Simulation summary

formula & symmetry & system & method & remark & result & expt. \\
\hline
TiSn₂O₄ & P4₂/mbc & biaxial ε_∥ = +1.5%, (001) plane & r2SCAN & - & CBM effective mass 1.25 m_e & - \\
Pt₃OsY₂Si₄ & P4̄m2 & - & r2SCAN+rVV10 & - & E_form -1.11 eV per atom & - \\
CuZn₃S₄ & P4̄3m & uniaxial strain ε = +1% along [111] & r2SCAN & - & mean atomic volume 19.1 A^3/atom & - \\
InHg₂AgS₄ & Cm & - & r2SCAN0 & - & reflectivity at 589 nm 22.90 %; 589 nm refractive index 2.770; k (589 nm) 0.399; 193 nm refractive index 2.207; k (193 nm) 1.202 & - \\
CuK₂C₂O₆ & Fdd2 & at 9 gigapascals & HSE06 & - & calculated band-gap energy 3.96 eV & - \\
GaInSSe & P6₃mc & - & vdW-DF-cx & doubtful: it includes the strain energy of another functional's geometry & E_form -0.58 eV per atom & - \\
SrMg2Ti2O7 & Cm & - & r2SCAN & - & mean atomic volume 11.1 A^3/atom & - \\
SiGe₄ & R3̄m & at 3 gigapascals & evGW0@r2SCAN & - & calculated band-gap energy 0.74 eV & Ge0.8Si0.2 (alloy, Fd-3m) at ambient pressure: band gap 0.86 eV (single crystal) \\
Sn₅Ir₂Ba & Immm & - & LDA & doubtful: it includes the strain energy of another functional's geometry & E_form -0.29 eV per atom & - \\
Al₅N₃As₂ & R3m & - & r2SCAN & - & E_form -0.81 eV per atom & - \\
Cu₂Cr₄CN & Pmm2 & uniaxial strain ε = -0.75% along [001] & r2SCAN & doubtful & DOS near E_F (about ±0.2 eV) 0.706 states/eV per atom; spin polarization near the Fermi level -16.00 %; maximum site-projected spin moment 2.356 Bohr magnetons & - \\
Nb₂MoC & Cmcm & - & r2SCAN & - & calculated band-gap energy 0.00 eV & - \\
Ga₅Ru₂Ba & Immm & - & r2SCAN & - & DOS near E_F (about ±0.2 eV) 0.480 states/eV per atom; shear modulus (VRH average) 28.07 GPa; polycrystalline Young's modulus (Hill) 71.26 GPa; Poisson's ratio (Voigt–Reuss–Hill average) 0.270; longitudinal acoustic velocity (polycrystalline average) 3.617 km/s; transverse acoustic velocity v_T in polycrystalline form 2.031 km/s & - \\
Al₂CuAgAu₄ & R3̄m & - & r2SCAN & doubtful: it includes the strain energy of another functional's geometry & E_form -0.23 eV per atom & - \\
MoVN₂ & Pmma & - & SCAN & - & DOS near E_F (about ±0.2 eV) 0.483 states/eV per atom & - \\
M'-LuTaO4 & P2/c & +1.5% biaxial strain in the (010) plane & r2SCAN & - & distance from O to its farthest first-shell neighbor 1.985 angstrom; (010) out-of-plane strain -1.656 % & - \\
Ni₅PdPt₄ & P4/mmm & - & HSE06 & - & DOS near E_F (about ±0.2 eV) 0.362 states/eV per atom; spin polarization near the Fermi level -41.96 %; maximum site-projected spin moment 1.255 Bohr magnetons & - \\
AlNi₂Y₂ & Immm & - & mBEEF & - & calculated band-gap energy 0.00 eV & - \\
GaZnY & P6₃/mmc & - & RPA@r2SCAN & doubtful: it includes the strain energy of another functional's geometry & E_form -0.63 eV per atom & - \\
C₁₇H₂₂B₁₀ & P1̄ & at 0.5 gigapascals & rVV10 & doubtful & unit cell dimension a 6.643 angstrom; b-axis lattice constant 11.57 angstrom; unit cell dimension c 12.42 angstrom; change in cell volume -3.339 % & C17H22B10 (P-1): a = 6.971, b = 11.76, c = 12.98 Å (single crystal, 293 K, single-crystal X-ray diffraction, on the paper's own axes) \\
CuAgPtCo & Pmm2 & - & HSE06 & - & net magnetic moment μ 0.62 Bohr magnetons per atom & - \\
IrRbCsCl₄Br₂ & I4̄m2 & - & PBEsol+SOC & - & net magnetic moment μ 0.03 Bohr magnetons per atom & - \\
HfV2SiC4 & P3m1 & at 8 GPa & PBEsol+DMFT & - & highest long-lived on-site d-electron moment in the paramagnetic (PM) phase 0.297 Bohr magnetons; max. instantaneous d moment 1.726 Bohr magnetons; quasi-particle mass in units of the bare band mass 1.219 & - \\
Pb₄Sc₅ & C2/m & - & LDA & - & DOS near E_F (about ±0.2 eV) 0.775 states/eV per atom & - \\